Computed values

* CuGa3As2Te2 [P-4m2], temperature: 300: Boltzmann equation in PET-MAD, on a structure that the potential relaxed and DFT didn't relative coherence contribution to the lattice thermal conductivity at 300 K (BTE, machine-learned potential) 0.54 %, fractional four-phonon scattering rate Γ4/Γ_tot of heat-carrying phonons at 300 K from the Boltzmann transport equation (BTE) using an ML interatomic potential 11.7 %, Λ at κ_cum/κL = 0.5 (MLP-based phonon BTE, 300 K) 120.8 nm, κ_lat (a axis, 300 K, MLIP-BTE) 14.57 W/m-K, lattice thermal conductivity κb at 300 K from BTE calculations with an ML potential 14.57 W/m-K, c-axis lattice thermal conductivity at 300 K from the Boltzmann transport equation with a machine-learned potential 9.59 W/m-K
* GaSe (gallium(II) selenide) [P6_3/mmc], temperature: 300: Boltzmann equation in PET-MAD, on a structure that the potential relaxed and DFT didn't relative coherence contribution to the lattice thermal conductivity at 300 K (BTE, machine-learned potential) 0.00 %, fractional four-phonon scattering rate Γ4/Γ_tot of heat-carrying phonons at 300 K from the Boltzmann transport equation (BTE) using an ML interatomic potential 9.0 %, Λ at κ_cum/κL = 0.5 (MLP-based phonon BTE, 300 K) 173.8 nm, κ_lat (a axis, 300 K, MLIP-BTE) 31.55 W/m-K, lattice thermal conductivity κb at 300 K from BTE calculations with an ML potential 31.55 W/m-K, c-axis lattice thermal conductivity at 300 K from the Boltzmann transport equation with a machine-learned potential 1.75 W/m-K [observed: GaSe (P-6m2): thermal conductivity = 16.2 W/(m K) (single crystal, in the basal plane, 300 K, read from curves of Guseinov & Rasulov 1966), thermal conductivity = 2 W/(m K) (single crystal, along c, 300 K, read from curves of Guseinov & Rasulov 1966)]
* ZnInGaTe4 [I-4], temperature: 300: Boltzmann equation in PET-MAD, on a structure that the potential relaxed and DFT didn't relative coherence contribution to the lattice thermal conductivity at 300 K (BTE, machine-learned potential) 1.00 %, fractional four-phonon scattering rate Γ4/Γ_tot of heat-carrying phonons at 300 K from the Boltzmann transport equation (BTE) using an ML interatomic potential 8.0 %, Λ at κ_cum/κL = 0.5 (MLP-based phonon BTE, 300 K) 87.9 nm, κ_lat (a axis, 300 K, MLIP-BTE) 4.98 W/m-K, lattice thermal conductivity κb at 300 K from BTE calculations with an ML potential 4.98 W/m-K, c-axis lattice thermal conductivity at 300 K from the Boltzmann transport equation with a machine-learned potential 4.46 W/m-K
* Ca2ZnSe3 [Cc], temperature: 300: Boltzmann equation in PET-MAD, on a structure that the potential relaxed and DFT didn't relative coherence contribution to the lattice thermal conductivity at 300 K (BTE, machine-learned potential) 10.28 %, fractional four-phonon scattering rate Γ4/Γ_tot of heat-carrying phonons at 300 K from the Boltzmann transport equation (BTE) using an ML interatomic potential 7.6 %, Λ at κ_cum/κL = 0.5 (MLP-based phonon BTE, 300 K) 28.8 nm, κ_lat (a axis, 300 K, MLIP-BTE) 2.45 W/m-K, lattice thermal conductivity κb at 300 K from BTE calculations with an ML potential 1.78 W/m-K, c-axis lattice thermal conductivity at 300 K from the Boltzmann transport equation with a machine-learned potential 1.79 W/m-K
* ZnGa2Se4 [I-4], temperature: 300: Boltzmann equation in PET-MAD, on a structure that the potential relaxed and DFT didn't relative coherence contribution to the lattice thermal conductivity at 300 K (BTE, machine-learned potential) 0.69 %, fractional four-phonon scattering rate Γ4/Γ_tot of heat-carrying phonons at 300 K from the Boltzmann transport equation (BTE) using an ML interatomic potential 6.9 %, Λ at κ_cum/κL = 0.5 (MLP-based phonon BTE, 300 K) 108.3 nm, κ_lat (a axis, 300 K, MLIP-BTE) 7.70 W/m-K, lattice thermal conductivity κb at 300 K from BTE calculations with an ML potential 7.70 W/m-K, c-axis lattice thermal conductivity at 300 K from the Boltzmann transport equation with a machine-learned potential 10.00 W/m-K
* Mg3Nb2O8 [C2/c], temperature: 300: Boltzmann equation in PET-OMat, on a structure that the potential relaxed and DFT didn't relative coherence contribution to the lattice thermal conductivity at 300 K (BTE, machine-learned potential) 13.00 %, fractional four-phonon scattering rate Γ4/Γ_tot of heat-carrying phonons at 300 K from the Boltzmann transport equation (BTE) using an ML interatomic potential 4.0 %, Λ at κ_cum/κL = 0.5 (MLP-based phonon BTE, 300 K) 16.9 nm, κ_lat (a axis, 300 K, MLIP-BTE) 3.83 W/m-K, lattice thermal conductivity κb at 300 K from BTE calculations with an ML potential 3.64 W/m-K, c-axis lattice thermal conductivity at 300 K from the Boltzmann transport equation with a machine-learned potential 6.03 W/m-K
* Sc2O3 (scandia) [Ia-3], temperature: 300: Boltzmann equation in PET-MAD, on a structure that the potential relaxed and DFT didn't relative coherence contribution to the lattice thermal conductivity at 300 K (BTE, machine-learned potential) 9.40 %, fractional four-phonon scattering rate Γ4/Γ_tot of heat-carrying phonons at 300 K from the Boltzmann transport equation (BTE) using an ML interatomic potential 2.4 %, Λ at κ_cum/κL = 0.5 (MLP-based phonon BTE, 300 K) 72.5 nm, κ_lat (a axis, 300 K, MLIP-BTE) 12.67 W/m-K, lattice thermal conductivity κb at 300 K from BTE calculations with an ML potential 12.67 W/m-K, c-axis lattice thermal conductivity at 300 K from the Boltzmann transport equation with a machine-learned potential 12.67 W/m-K [observed: thermal conductivity = 17 W/(m K) (polycrystal, 300 K), thermal conductivity = 16.5 W/(m K) (single crystal)]
* K2LiGaF6 [Fm-3m], temperature: 300: Boltzmann equation in PET-MAD, on a structure that the potential relaxed and DFT didn't relative coherence contribution to the lattice thermal conductivity at 300 K (BTE, machine-learned potential) 18.40 %, fractional four-phonon scattering rate Γ4/Γ_tot of heat-carrying phonons at 300 K from the Boltzmann transport equation (BTE) using an ML interatomic potential 18.1 %, Λ at κ_cum/κL = 0.5 (MLP-based phonon BTE, 300 K) 7.7 nm, κ_lat (a axis, 300 K, MLIP-BTE) 2.43 W/m-K, lattice thermal conductivity κb at 300 K from BTE calculations with an ML potential 2.43 W/m-K, c-axis lattice thermal conductivity at 300 K from the Boltzmann transport equation with a machine-learned potential 2.43 W/m-K
* ordered SnTe0.875S0.125 [R3m], temperature: 300: Boltzmann equation in PET-MAD, on a structure that the potential relaxed and DFT didn't relative coherence contribution to the lattice thermal conductivity at 300 K (BTE, machine-learned potential) 33.27 %, fractional four-phonon scattering rate Γ4/Γ_tot of heat-carrying phonons at 300 K from the Boltzmann transport equation (BTE) using an ML interatomic potential 19.7 %, Λ at κ_cum/κL = 0.5 (MLP-based phonon BTE, 300 K) 4.8 nm, κ_lat (a axis, 300 K, MLIP-BTE) 1.19 W/m-K, lattice thermal conductivity κb at 300 K from BTE calculations with an ML potential 1.19 W/m-K, c-axis lattice thermal conductivity at 300 K from the Boltzmann transport equation with a machine-learned potential 1.15 W/m-K
* MgCoSiO4 [Pnma], temperature: 300: Boltzmann equation in PET-OMat, on a structure that the potential relaxed and DFT didn't relative coherence contribution to the lattice thermal conductivity at 300 K (BTE, machine-learned potential) 8.33 %, fractional four-phonon scattering rate Γ4/Γ_tot of heat-carrying phonons at 300 K from the Boltzmann transport equation (BTE) using an ML interatomic potential 7.0 %, Λ at κ_cum/κL = 0.5 (MLP-based phonon BTE, 300 K) 19.4 nm, κ_lat (a axis, 300 K, MLIP-BTE) 3.47 W/m-K, lattice thermal conductivity κb at 300 K from BTE calculations with an ML potential 6.23 W/m-K, c-axis lattice thermal conductivity at 300 K from the Boltzmann transport equation with a machine-learned potential 6.65 W/m-K
* ordered MgSe0.2S0.8 [I4/mmm], temperature: 300: Boltzmann equation in PET-MAD, on a structure that the potential relaxed and DFT didn't relative coherence contribution to the lattice thermal conductivity at 300 K (BTE, machine-learned potential) 6.11 %, fractional four-phonon scattering rate Γ4/Γ_tot of heat-carrying phonons at 300 K from the Boltzmann transport equation (BTE) using an ML interatomic potential 13.6 %, Λ at κ_cum/κL = 0.5 (MLP-based phonon BTE, 300 K) 28.6 nm, κ_lat (a axis, 300 K, MLIP-BTE) 8.18 W/m-K, lattice thermal conductivity κb at 300 K from BTE calculations with an ML potential 8.18 W/m-K, c-axis lattice thermal conductivity at 300 K from the Boltzmann transport equation with a machine-learned potential 6.01 W/m-K
* tetradymite-type Sb2Te2Se [R-3m], temperature: 300: Boltzmann equation in PET-MAD, on a structure that the potential relaxed and DFT didn't relative coherence contribution to the lattice thermal conductivity at 300 K (BTE, machine-learned potential) 11.99 %, fractional four-phonon scattering rate Γ4/Γ_tot of heat-carrying phonons at 300 K from the Boltzmann transport equation (BTE) using an ML interatomic potential 10.4 %, Λ at κ_cum/κL = 0.5 (MLP-based phonon BTE, 300 K) 23.1 nm, κ_lat (a axis, 300 K, MLIP-BTE) 2.22 W/m-K, lattice thermal conductivity κb at 300 K from BTE calculations with an ML potential 2.22 W/m-K, c-axis lattice thermal conductivity at 300 K from the Boltzmann transport equation with a machine-learned potential 0.54 W/m-K